Simulation summary

LiSn$_{2}$As$_{2}$, (11$\bar{2}$0)-oriented slab, about 8 Å thick by DFT (PBE) => density of states within about 0.2 eV of the Fermi level 0.305 states/eV per atom
MnCoSb$_{4}$ (space group P2/m) by MACE-MPA-0 (machine-learned potential) => energy of formation -0.11 eV/atom
RuRh (space group P$\bar{6}$m2) by PET-MAD-S 1.6 (machine-learned potential) => volume 13.6 Å³/atom
quartz (SiO$_{2}$) (space group P3$_{2}$21), (0001) slab, 7.3 Å film by HSE06@PBE => electron affinity 4.34 eV; vs measured: SiO2 (phase not stated): electron affinity = 0.9 eV
A15 Nb$_{3}$Ge, neutral carbon interstitial (C$_{\mathrm{i}}$), 32-atom cell by DFT (PBEsol) => largest shift of a host atom 0.544 Å
wurtzite CuCl(10$\bar{1}$0) (space group P6$_{3}$mc), 6.6 Å film by DFT (PBEsol) (remark: doubtful: the cells may differ in a second way, such as a distortion that only some of them made, so their differences needn't come from the stated change) => electron affinity 3.66 eV
zinc-blende SiGe (space group F$\bar{4}$3m), phosphorus substitutional on germanium (P$_{\mathrm{Ge}}$), 1 in 16 by revPBE (remark: doubtful: it includes the strain energy of another functional's geometry) => substitution energy 0.53 eV
SnGeSi4O12 (space group C2) by rigid-ion Morse (force field) => transverse speed of sound in a polycrystal 2.700 km/s, elastic Debye temperature 365.4 K
La$_{2}$FeAlO$_{6}$ (space group R$\bar{3}$), neutral lanthanum-site vacancy (V$_{\mathrm{La}}$), 40-atom cell, from the pure elements by DFT-LDA (remark: doubtful: it includes the strain energy of another functional's geometry) => defect formation energy 9.30 eV
Cs$_{2}$LiCl$_{3}$(110) (space group Cmcm), 12.6 Å film by PBE+D3 => electron affinity 1.19 eV
Sr$_{2}$SnBiP$_{2}$(110) (space group P4mm), 12.6 Å film by DFT (PBE) => surface energy 0.34 J/m2
WMoSe$_{4}$ (space group C2/m) by r²SCAN+D3(BJ) => volume 20.5 Å³/atom
Li2Ga2TeSe3 (space group Fmm2) by PET-OMat-S (machine-learned potential) => volume 25.3 Å³/atom
In2CTe (space group R3m), (11-20) surface, 8.0 Å film by PBE+D4 => ionization energy 4.85 eV
FeIn2S4 (space group Fd-3m) by DFT (PBE) => lattice constant a 10.66 Å, density 4.531 g/cm³, mean distance to the nearest neighbour 2.427 Å, mean distance from In to its 6 nearest neighbours 2.649 Å; vs measured: a = 10.598 Å (spinel), density = 4.67 g/cm³ (indite)
fcc In, substitutional silver dopant (Ag$_{\mathrm{In}}$), 1 in 27 by optB86b-vdW (remark: doubtful: it includes the strain energy of another functional's geometry) => substitution energy 0.28 eV
ZrTiS$_{3}$Se (space group P3m1), phosphorus substitutional on sulfur (P$_{\mathrm{S}}$) (site 2 of 3), 1 in 12 by PET-MAD-S 1.6 (machine-learned potential) (remark: doubtful: it includes the strain energy of another functional's geometry) => substitution energy 2.47 eV
PdSe2 (space group Pa-3) by DFT (PBE) => volume 20.5 Å³/atom; vs measured: PdSe2 (Pbca): volume = 21.20 Å³/atom (diffraction)
TaWMoSi6 (space group Fmm2), neutral Si vacancy (next to 3 Mo, 5 Si, 1 Ta and 1 W), 27-atom cell, from the pure elements by WC (remark: doubtful: it includes the strain energy of another functional's geometry) => defect formation energy 3.11 eV
Zr$_{2}$TiSe$_{6}$, two-dimensional crystal by r2SCAN meta-GGA => highest zone-centre vibration of the computed cell 276.3 cm⁻¹
Mg$_{4}$ZnO$_{5}$(001) (space group Immm), 22.6 Å film by DFT (PBE) => mean distance to the nearest neighbour 2.094 Å, distance between the film's outermost nuclei 21.02 Å, shortest distance between two atoms 1.999 Å
MgZnO$_{2}$, (110)-oriented slab, about 8 Å thick ({100} on the underlying cubic axes), with Fe for the outermost Zn by DFT (PBE) => density of states within about 0.2 eV of the Fermi level 0.451 states/eV per atom, spin polarisation near the Fermi level -86.35 %, largest spin moment on one atom 3.370 μB
Sb$_{4}$SeTe$_{5}$ (space group Cm) by DFT (PBEsol) => volume 30.7 Å³/atom
SiS2 (space group P42/nmc), sheet, 3 layers by PBE+D3(BJ) => cleavage energy 0.32 J/m2